Computed values

1. CdCl$_{2}$F$_{2}$Rb$_{2}$ (I4/mmm, tetragonal), P = 1.5 GPa: hybrid DFT (HSE06) (remark: without LO-TO splitting) maximum zone-center phonon frequency (no LO-TO splitting) 323 cm^-1
2. RbKAuAs (P21/m), on the lattice of RbKAgAs: hybrid DFT (HSE06) computed smallest direct gap 1.605 eV
3. AgErS$_{2}$ (R$\bar{3}$m, rhombohedral): HSEsol (remark: doubtful) computed bandgap 2.83 eV
4. GaKO$_{2}$ (I$\bar{4}$2d, tetragonal): DFT (PBEsol) minimum optical phonon frequency ω$_{min}$ at the Γ point (imaginary modes negative) 99.63 cm^-1, average electronic part of the relative permittivity 3.184, long-wavelength refractive index n$_{∞}$ averaged over polarisation directions 1.784, signed birefringence (n$_{ε}$ − n$_{ω}$) -0.024
5. F$_{3}$InV (Pm$\bar{3}$m, cubic): AM05 largest local spin magnetic moment μ$_{spin}$ 2.153 μ_B
6. ordered Zn$_{0.75}$Cd$_{0.25}$S (P6$_{3}$mc, hexagonal): DFT (PBEsol) computed bandgap 1.78 eV; vs experiment: Zn0.75Cd0.25S (alloy, P63mc): band gap 3.2 eV (film, optical absorption)
7. Ta2Pd (Fmmm): DFT (r2SCAN) computed bandgap 0.00 eV
8. Hf$_{3}$N$_{4}$V (Pmm2, orthorhombic): hybrid DFT (HSE06) computed bandgap 0.00 eV